* TiNbMoSi in P4mm: PET-OMat-S (machine-learned potential) B_0 171 GPa
* Cd₂Sn₂As₂PSb in C2: PET-OMAD-S (machine-learned potential) polycrystalline shear modulus in the Voigt-Reuss-Hill approximation 24.12 GPa, Hill-averaged Young's modulus 62.78 GPa, highest zone-center phonon frequency of the computed cell 315.6 cm-1, ΔE_mix vs. C2 Cd₂Sn₂As₃Sb and C2 Cd₂Sn₂P₃Sb -3.256 meV atom⁻¹, ν_VRH 0.301, longitudinal sound speed in the polycrystalline material 3.909 km s⁻¹
* Cs2SrMnI6 in Fm-3m: MACE-MPA-0 (machine-learned potential) polycrystalline shear modulus in the Voigt-Reuss-Hill approximation 8.72 GPa, Hill-averaged Young's modulus 22.65 GPa, second-order elastic constant C11 33.30 GPa, second-order elastic constant C12 11.46 GPa, second-order elastic constant C44 7.50 GPa, highest zone-center phonon frequency of the computed cell 135.4 cm-1
* C₂Si₃ in Cm: r2SCAN meta-GGA mean atomic volume 12 Å³ per atom
* Ti₃Ag in Pm3̄n: EAM (force field) mean atomic volume 18 Å³ per atom; vs observed: Ti3Ag (P4/mmm): volume 17.31 Å³/atom (diffraction)
* Li8SF6 in R-3: PET-MAD-S 1.6 (machine-learned potential) lowest optical-branch frequency at the BZ center (negative for an imaginary mode) 137.0 cm-1
* LaTa₂Ge₂ in I4/mmm: MACE-MPA-0 (machine-learned potential) formation energy -0.5 eV/atom
* CdZn₄Te₅ in P3m1, +2% biaxial strain in the (0001) plane: r2SCAN meta-GGA cell length a 4.456 angstrom, c lattice constant 35.76 angstrom, density 5.465 g/cm^3, ⟨d_NN⟩ 2.676 angstrom, minimum distance from Cd to its nearest neighbors 2.797 angstrom, distance from cadmium to the furthest atom in its first coordination sphere 2.827 angstrom
* In₅PAs₄ in I4̄: r2SCAN meta-GGA (remark: doubtful: the gap is so narrow that the bands may be inverted) m_h* (harmonic average over directions) 0.053 m_0
* In₂AlBi₃ in Cm, on the lattice of In2AlSb3: r2SCAN meta-GGA (remark: without LO-TO splitting) highest Γ-point phonon frequency 230 cm-1
* Cs₃KAu₂AsP in Pm: r²SCAN+D4 (remark: doubtful) one-third of the trace of the high-frequency dielectric tensor 6.273, n_∞ (orientational average) 2.505
* Ti₂Al in I4/mmm: DFT (PBEsol) ab-plane ρ × λ 10.78 10⁻¹⁶ Ω m², out-of-plane (c-axis) ρλ product 81.35 10⁻¹⁶ Ω m²
* RhPt in R3̄m: vdW-DF3-opt2 formation energy 0.0 eV/atom
* CaNi₃ZnAl in P2/m, -0.5% uniaxial strain along [100]: DFT (PBEsol) lowest optical-branch frequency at the BZ center (negative for an imaginary mode) 118.4 cm-1
* InAl₂NAs₂ in I4̄m2, +2% biaxial strain in the (001) plane: r2SCAN meta-GGA lowest optical-branch frequency at the BZ center (negative for an imaginary mode) 66.52 cm-1
* Sn2Zn4SeTe5 in P3m1: r2SCAN meta-GGA (remark: without LO-TO splitting) highest Γ-point phonon frequency 158 cm-1
* RuO₂ (ruthenium dioxide) in P4₂/mnm: DFT (PBEsol) out-of-plane (c-axis) ρλ product 11.06 10⁻¹⁶ Ω m²
* B2PAs in Pmc21: B3PW91 calculated energy gap 2.1 eV
* TiAl2 in P63/mmc: r2SCAN meta-GGA (remark: doubtful) bulk resistivity at room temperature 29 micro-ohm cm
* B₂NP in P4̄m2, +2% biaxial strain in the (001) plane: AK13 calculated energy gap 1.4 eV
* KCaScF₆ in P6̄: revTPSS calculated energy gap 6.3 eV
* MnCo in Pm3̄m, +2.4% biaxial strain in the (110) plane: r2SCAN meta-GGA calculated energy gap 0.0 eV
* Cd₃ZnS₂Te₂ in P3m1: optB88-vdW+U mean atomic volume 29 Å³ per atom
* HgCdC4N4S4 in I-4, +1.5% uniaxial strain along [100]: DFT (PBEsol) strain-induced change in total energy 0.251 meV atom⁻¹, σ_uniaxial (tensile > 0) 0.266 GPa
* FeMo5Ge2 in P-4m2: DFT (PBEsol) (remark: doubtful: two programs disagree under PBEsol) N(E) within ~0.4 eV of E_F 0.680 states/eV per atom
* CuGePS in R3m: WC N(E) within ~0.2 eV of E_F 0.085 states/eV per atom
* LuAgSSe in R3̄m, +1.5% biaxial strain in the (11-20) plane: r2SCAN meta-GGA c lattice constant 33.85 angstrom, density 7.213 g/cm^3, ⟨d_NN⟩ 2.687 angstrom, minimum distance from Se to its nearest neighbors 2.759 angstrom, distance from selenium to the furthest atom in its first coordination sphere 3.152 angstrom, perpendicular strain ε_⊥ along the (112̄0) normal -2.060 %
* SnGeTe₃ in R3̄: r²SCAN+rVV10 lowest optical-branch frequency at the BZ center (negative for an imaginary mode) 37.21 cm-1
* B2 YAl: HSE12s calculated energy gap 0.0 eV
* K₂HgSiSe₄ in I4̄2m, -2.4% uniaxial strain along [001]: vdW-DF2 calculated energy gap 1.4 eV
* Ga₆N₂P₃As in P3m1, +3% biaxial strain in the (0001) plane, other dimensions held: DFT-LDA N(E) within ~0.4 eV of E_F 0.066 states/eV per atom, strain-induced change in total energy 21.26 meV atom⁻¹, average in-plane normal stress (+ tensile, − compressive) 6.197 GPa
* LaInO₃ (lanthanum indate) in P6₃/mmc, -2% uniaxial strain along [11-20]: DFT (PBEsol) lowest optical-branch frequency at the BZ center (negative for an imaginary mode) 67.03 cm-1, one-third of the trace of the high-frequency dielectric tensor 4.605, n_∞ (orientational average) 2.146